Computed values

| Compound | Space group | Case | observed | Theory | Remark | Volume [Å³/atom] |
|---|---|---|---|---|---|---|
| spinel MgV2O4 | Fd-3m, cubic | - | volume 10.66 Å³/atom (diffraction) | r²SCAN+D3(BJ)-ATM | not the ground state | 10.5 |
| orthorhombic magnesium orthogermanate | Imma, orthorhombic | - | Mg2GeO4 (Fd-3m): volume 10.01 Å³/atom (diffraction) | r²SCAN | - | 10.2 |
| rhombohedral ordered Ge0.3Si0.7 | R3m, rhombohedral | +1.5% biaxial strain in the (0001) plane | - | GGA-PBEsol | - | 21.3 |
| cubic MgRhSb | F-43m, cubic | - | - | HISS | - | 19.5 |
| monoclinic SrAg2PbGe | C2, monoclinic | - | - | r²SCAN+rVV10 | - | 23.9 |
| beta-tin germanium | - | - | Ge (Fd-3m): volume 22.63 Å³/atom (298 K, diffraction) | HSE | - | 18.6 |
| MoPt3 | Pmmm | - | - | EAM (force field) | - | 15.2 |
| monoclinic Zr2TiS2Se4 | C2/m, monoclinic | - | - | r²SCAN+D3(BJ) | - | 23.5 |
| monoclinic KInS | P2_1/m, monoclinic | +2% biaxial strain in the (001) plane | - | r²SCAN+SOC | - | 31.3 |
| orthorhombic YZn2Ga2 | Fmmm, orthorhombic | - | - | OFR2 | - | 17.4 |
| rhombohedral LaNi2Si | R-3m, rhombohedral | - | volume 17.63 Å³/atom (293 K, diffraction) | rev-vdW-DF2 | - | 17.3 |
| L12 Ni3Sn | - | - | volume 13.03 Å³/atom (diffraction) | AM05 | - | 12.4 |